First-principles data

PET-OMat-S (machine-learned potential) run on SnCsH [P2_1/m, no. 11] finished: bulk modulus = 10 GPa
DFT-HSE06 run on SnMn3 [P6_3/mmc, no. 194] finished: density of states within about 0.2 eV of the Fermi level = 0.409 states/eV per atom, spin polarisation near the Fermi level = -29.18 %, largest spin moment on one atom = 3.583 μB; vs measured: ordered moment = 3 μB (for Mn, by neutron diffraction)
HLE17 run on SnCa2Se4 [Cmmm, no. 65] finished: hole mass (harmonic mean over directions) = 0.541 m_e, median energy of the optical transitions = 5.418 eV
DFT-PBEsol run on Mg4IrPtAl2 [P-6m2], -2% biaxial strain in the (0001) plane (remark: doubtful) finished: density of states within about 0.2 eV of the Fermi level = 0.366 states/eV per atom
DFT-HSE06 run on AlGa4P2As3 [Imm2, no. 44], +1.2% biaxial strain in the (010) plane (remark: doubtful) finished: extinction coefficient at 589 nm = 0.012
EAM (force field) run on Ag3Ta5 [C2/m, no. 12], +1.6% biaxial strain in the (010) plane finished: energy relative to the unstrained cell = 6.397 meV/atom, mean in-plane stress, positive in tension = 3.412 GPa
DFT-PBEsol run on Mn5ZrHf4 [P4/mmm, no. 123], spins alternating (110) planes finished: largest spin moment on one atom = 0.001 μB
GFN1-xTB (tight binding) run on Si [C2/m, no. 12], +2.4% biaxial strain in the (010) plane finished: lowest optical phonon at the zone centre (negative if imaginary) = 96.36 cm⁻¹